As4 Mo5 Se1 (P-6m2) (spin-orbit: if heavy) was studied in DFT-r2SCAN, where its electrical resistivity of a square nanowire 8 nm wide at 300 K (r2SCAN, with any SOC correction) equals 28.7 μΩ cm.

Au3 Ca1 Cu2 (P6/mmm) was studied in DFT-PBEsol, where its bulk modulus K equals 117 GPa.

Within DFT-r2SCAN, C3 Cd2 Hf2 N8 (R-3m) is found to have an energy separation to the next conduction band at the CBM of 0.65 eV, a minimum splitting between the top two valence bands near the VBM of 0.18 eV, a m_h* along the lightest direction of 2.98 m_0, a m_h* along the heaviest direction of 14.05 m_0, a magnitude of the exchange splitting of the valence band edge of 0.00 eV and a VB1–VB2 splitting at the VBM of 0.25 eV.

Bi1 Cs2 Sb1 (P21) was studied in r2SCAN+rVV10, where its volume equals 47.8 A^3/atom.

Within strained cells' stresses (r2SCAN), S2 Sc2 Se2 Te3 Y2 (P-1) (temperature: 600, bands: hse06, carriers: holes, doping: 19) is found to have an input longitudinal modulus for the AMSET calculation of 84 GPa.

Within r2SCAN+rVV10, Hf3 S5 Te1 (P31m) is found to have an E_f of -1.65 eV per atom.

Within DFT-HSE06, Cd1 K2 P2 Zn1 (Pmma) is found to have a calculated bandgap of 1.34 eV.

Within DFT-HSE06, AlTaO4 (aluminium tantalate) (P2/c) is found to have a calculated bandgap of 5.36 eV.

Within r2SCAN+U, harmonic, Li2TiO3 (Fddd) is found to have an average phonon frequency (r2SCAN+U) of 388 cm^-1, a phonon zero-point energy E_ZP from r2SCAN with a Hubbard U correction of 72.2 meV atom⁻¹, a highest r2SCAN+U phonon frequency of 778 cm^-1 and a harmonic C_V per unit volume at 298 K from r2SCAN with a Hubbard U correction of 3.49 MJ/(m³·K).

Within DFT-r2SCAN, Ag2 Li1 O3 (Pmmn) is found to have a bulk modulus K of 81 GPa.

Within DFT-r2SCAN, Mn2Fe3Ni3 (P-4m2) is found to have a magnetization M of 2.34 μ_B/atom.

Within a learned potential, harmonic, on a structure that the potential relaxed and DFT didn't, IrOs2Te6 (Pnma) (element: Te) is found to have a minimum optical mode frequency at Γ from a machine-learning force field (MLFF, imaginary modes negative) of 20 cm^-1, a highest Γ-point phonon frequency without LO-TO splitting (machine-learning potential) of 226 cm^-1, a phonon ω_min over cell-doubling q (ML potential, < 0 if imaginary) of 12 cm^-1, a wavenumber of the largest imaginary mode from a machine-learned force field (written as negative, 0 if absent) of 0 cm^-1, a MLIP maximum phonon frequency of 230 cm^-1 and a ⟨ω_ph⟩ (ML potential) of 153 cm^-1.

Within Meep, on r2SCAN with the gap of HSE06, Ag1 Ca1 I3 (C2/c) is found to have an ER of the wire-grid polarizer (WGP) at 193 nm of 45.3 dB and a wire-grid transmission for the passed polarisation at 193 nm of 28 %.

Tc2Ru2C (P63/mmc) was studied in DFT-r2SCAN, where its volume equals 12.2 A^3/atom.

Within r2SCAN+rVV10, Al1 Ga2 Li1 Te3 (P2/c) is found to have a shear modulus G of 19 GPa and an elastic modulus of 49 GPa.

Within HSEsol, Cu1 In3 Li2 Pd2 Ti3 (I-4m2) is found to have an E_f of -0.41 eV per atom.

Mg3 Na2 Te4 (Pm) was studied in DFT-r2SCAN, where its shear modulus G equals 10 GPa and its elastic modulus equals 27 GPa.

Within a calculation of effective masses (r2SCAN on HSE06's structure, without spin-orbit coupling), wurtz-stannite Li2CdGeO4 is found to have an energy separation between the CBM and the opposite-spin conduction band edge of 0.00 eV, an energy separation to the next conduction band at the CBM of 2.82 eV, a minimum splitting between the top two valence bands near the VBM of 0.00 eV, a m_h* along the lightest direction of 1.20 m_0, a m_h* along the heaviest direction of 15.72 m_0 and a magnitude of the exchange splitting of the valence band edge of 0.00 eV.

Within r2SCAN+rVV10, a (121)-oriented Se1 Sn2 Te1 surface (P21) is found to have a surface energy per unit area of 0.34 J/m2.

Within DFT-r2SCAN, a (10-1)-oriented C3 Ca2 Mg1 O9 surface (Cc) is found to have a surface energy per unit area of 0.79 J/m2.

Within rev-vdW-DF2, AsSe (arsenic monoselenide) (Cmcm) is found to have a volume of 21.9 A^3/atom. As measured, AsSe (P21/c) has a volume of 26.61 Å³/atom (diffraction).

Ga2 O7 Ti3 (P21/m) was studied in r2SCAN+U, where its volumetric mass density equals 4.01 g/cm^3 and its formation energy ΔE_cp relative to the most competing phases equals 179 meV atom⁻¹.

F1 H2 Nd1 O2 (P21/m) was studied in the Bethe-Salpeter equation (on r2SCAN's bands), where its BSE binding energy of the lowest singlet exciton equals 0.897 eV, its first bright exciton energy above S_1 equals 0.000 meV, its splitting between the lowest singlet and the first non-dark singlet equals 0.000 meV, its total oscillator strength f_tot of the first bright exciton equals 1.35 per nm³, its lowest bright exciton oscillator strength for optimally polarised light equals 4.1 per nm³ and its exciton singlet–triplet splitting equals 145.0 meV.

Within DFT-r2SCAN, PtHfO4 (Imma) is found to have a volume of 11.6 A^3/atom.

Within DFT-r2SCAN, H3 Sc1 Ti1 (P4/nmm) is found to have a volume of 9.3 A^3/atom.

Within DFT-PBEsol, Pb1 Pd1 Ti1 (Pnma) is found to have a volumetric mass density of 9.97 g/cm^3, a formation energy ΔE_cp relative to the most competing phases of 79 meV atom⁻¹ and a N(E_F) of 0.13 per eV per atom.

Within DFT-HSE06, F6 H1 N1 (R3m) is found to have a calculated bandgap of 5.14 eV.

Cs4 In2 Mg7 Sb12 Sn2 (P23) was studied in r2SCAN+rVV10, where its volumetric mass density equals 4.68 g/cm^3, its atomization energy per atom equals 2.69 eV per atom and its N(E_F) equals 0.045 per eV per atom.

Within r2SCAN+rVV10, Mg3VS4 (P4/mmm) (temperature: 300, grain: 20) (remark: without scattering by spins) is found to have a max. principal κ_L (300 K, BTE, r2SCAN) of 19.42 W/m·K, a κ_L (avg., isotopically pure, 300 K, r2SCAN-BTE) of 17.39 W/m·K, a r2SCAN-BTE κ_l ∥ a at 300 K of 19.42 W/m·K, a lattice contribution to the thermal conductivity along b at 300 K (Boltzmann transport, r2SCAN meta-GGA) of 19.42 W/m·K and a r2SCAN BTE lattice thermal conductivity along c at 300 K of 11.58 W/m·K.

Br1 F5 Sr1 (P21/m) was studied in PBE0, where its ion-clamped dielectric constant equals 2.08, its lowest optical phonon frequency at Γ equals 29 cm^-1 and its maximum zone-center phonon frequency with LO-TO splitting equals 665 cm^-1.

Within r2SCAN+rVV10, Cd1 Cs6 Pb8 (Pa-3) is found to have a volumetric mass density of 5.49 g/cm^3, a formation energy ΔE_cp relative to the most competing phases of 38 meV atom⁻¹ and an atomization energy per atom of 2.36 eV per atom.

Within r2SCAN+U, AlMoO3 (R3m) is found to have a volume of 10.5 A^3/atom.